{"formula": "ReCoSi₂", "sg": "P2₁", "xc": "PBEsol", "formation energy per atom [eV per atom]": -0.47}
{"formula": "19H-SiC", "xc": "r2SCAN", "formation energy per atom [eV per atom]": -0.36, "measured": "SiC (cubic, beta, F-43m): formation enthalpy = -65.3 kJ/mol (298.15 K)"}
{"formula": "Li₄AgAlSn₂", "sg": "C2/m", "xc": "PBE", "remark": "doubtful: it includes the strain energy of another functional's geometry", "formation energy per atom [eV per atom]": -0.25}
{"formula": "ordered PdGe₀.₂₅Si₀.₇₅", "sg": "Pm", "xc": "RPBE", "remark": "doubtful: it includes the strain energy of another functional's geometry", "formation energy per atom [eV per atom]": -0.41}
{"formula": "Hg2BiBr", "sg": "P3m1", "xc": "MACE-MPA-0 (machine-learned potential)", "formation energy per atom [eV per atom]": -0.13}
{"formula": "ScAl2N3", "sg": "P3m1", "xc": "PET-OMAD-S (machine-learned potential)", "formation energy per atom [eV per atom]": -1.48}
{"formula": "Mg₅CdO₆", "sg": "Cm", "xc": "PBEsol", "formation energy per atom [eV per atom]": -2.39}
{"formula": "InAlPAs", "sg": "R3m", "xc": "revPBE", "formation energy per atom [eV per atom]": -0.39}
{"formula": "Bi₃Te₂Se", "sg": "P-3m1", "xc": "MACE-MPA-0 (machine-learned potential)", "remark": "doubtful: it includes the strain energy of another functional's geometry", "formation energy per atom [eV per atom]": -0.24}
{"formula": "TiFe2", "sg": "C2/m", "xc": "PBEsol", "remark": "not the ground state", "formation energy per atom [eV per atom]": -0.07, "measured": "TiFe2 (P63/mmc): formation enthalpy = -81.6 kJ/mol (298 K, solution calorimetry in liquid Al)"}
{"formula": "ordered MoS₀.₂₅Se₁.₅Te₀.₂₅", "sg": "Pm", "xc": "SevenNet-l3i5+D3(BJ) (machine-learned potential)", "formation energy per atom [eV per atom]": -0.67}
{"formula": "HfTaSi2", "sg": "Pmmm", "xc": "PBE", "remark": "doubtful: it includes the strain energy of another functional's geometry", "formation energy per atom [eV per atom]": -0.34}
{"formula": "ordered W₀.₅Mo₀.₅O₃", "sg": "C2/m", "xc": "RPBE", "remark": "doubtful: it includes the strain energy of another functional's geometry", "formation energy per atom [eV per atom]": -1.84}
{"formula": "Cs₂LiGaI₆", "sg": "P4/mmm", "xc": "PBE", "formation energy per atom [eV per atom]": -1.15}
{"formula": "BaZrSb₆", "sg": "C2/m", "xc": "PET-MAD-S 1.6 (machine-learned potential)", "formation energy per atom [eV per atom]": -0.47}
{"formula": "stishovite (SiO2)", "sg": "P42/mnm", "xc": "PBE", "formation energy per atom [eV per atom]": -2.53, "measured": "formation enthalpy = -874.4 kJ/mol (stishovite, 298 K)"}